{"formula": "Ni3V2O8", "sg": "Pmna", "xc": "r2SCAN+U", "remark": "the magnetic order is undecided", "largest atomic moment [μB]": 1.68, "magnetisation [T]": 0.17, "lead of parallel spins over the best other order [meV per magnetic atom]": 0.0, "measured": "Ni3V2O8 (Cmce): ordered moment 2.4 μB (single crystal, for Ni, 0.1 K, single-crystal neutron diffraction)"}